We ran PET-OMat-S (machine-learned potential) on Zn2SeTe (P3m1) (+1.5% biaxial strain in the (11-20) plane, other dimensions held) (remark: without LO-TO splitting) and found that its maximum zone-center phonon frequency (no LO-TO splitting) is 184 cm^-1.
We ran EAM (force field) on intermetallic FeCo<sub>2</sub>Pd (P4mm) and found that its volume is 12 Å³ per atom.
We ran r²SCAN on Hf<sub>3</sub>TiAl<sub>2</sub>C<sub>2</sub> (hafnium titanium aluminum carbide) (P3m1) and found that its DOS near E<sub>F</sub> (about ±0.4 eV) is 0.309 states/eV per atom.
We ran r2SCAN+rVV10 on intermetallic ThFe<sub>2</sub> (Fd-3m) (at a pressure of 9 GPa) and found that its magnetic moment per atom is 1.2 μB/atom.
When SbGaAs<sub>2</sub> (R3m) is calculated with SevenNet-0+D3(BJ) (machine-learned potential) (remark: without LO-TO splitting), the maximum zone-center phonon frequency (no LO-TO splitting) is 240 cm^-1.
We ran r²SCAN on Zr6CN3 (R3) (-3% biaxial strain in the (0001) plane) and found that its volume is 14 Å³ per atom.
When GeSi<sub>5</sub>N<sub>8</sub> (R-3m) is calculated with r²SCAN (remark: doubtful: it includes the strain energy of another functional's geometry), the formation enthalpy is -0.9 eV per atom.
When ZnO (F-43m) (-2% biaxial strain in the (111) plane) is calculated with PBEsol+D3(BJ), the volume is 11 Å³ per atom. In experiments on unstrained ZnO (P63mc), the volume is 11.80 Å³/atom (diffraction).
When rutile stannic oxide (-3% uniaxial deformation along [001]) is calculated with GGA-PBEsol, the average lateral strain is 1.121 %.
When cadmium sulphide (R3m) (relaxed from R3m polymorph 2) is calculated with r²SCAN (remark: doubtful: it includes the strain energy of another functional's geometry), the ΔE relative to R3m (form 1) is 0.46 meV/atom.
We ran GGA-PBE on L11 PtCo (R-3m) (uniaxial ε_[0001] = -4.5%, ε<sub>⊥</sub> = 0) and found that its magnetic moment per atom is 1.0 μB/atom. In experiments on unstrained PtCo (tetragonal, P4/mmm), the saturation moment per atom is 1.18 μB.
We ran GGA-PBEsol on K<sub>4</sub>Br<sub>3</sub>Cl (Im-3m) and found that its theoretical density is 3.045 g/cm^3, its average nearest-neighbor distance is 3.368 Å, its cell length a is 7.779 Å and its mean K-site bond distance (CN = 8) is 3.368 Å.
When carbon (Fd-3m) (+1% (111) biaxial strain, out-of-plane dimension fixed) is calculated with GGA-PBEsol, the average nearest-neighbor distance is 1.541 Å, the smallest first-neighbour distance of carbon is 1.541 Å and the largest C–ligand distance in the first coordination shell is 1.553 Å.
When ZrHfO<sub>3</sub>S (Pmm2) is calculated with GGA-PBEsol, the theoretical density is 6.540 g/cm^3, the average nearest-neighbor distance is 2.093 Å, the cell length a is 3.427 Å, the cell length b is 3.887 Å, the lattice constant c is 6.667 Å and the mean S-site bond distance (CN = 2) is 2.435 Å.
We ran PBE+D3(BJ) on Pt<sub>3</sub>TeSe<sub>5</sub> (Cm) and found that its volume is 20 Å³ per atom.
We ran PBE+D3(BJ) on Sb2Te3 (R-3m) (-1% biaxial strain in the (0001) plane) and found that its min. optical phonon freq. at Γ (imag. as negative) is 51.90 cm^-1.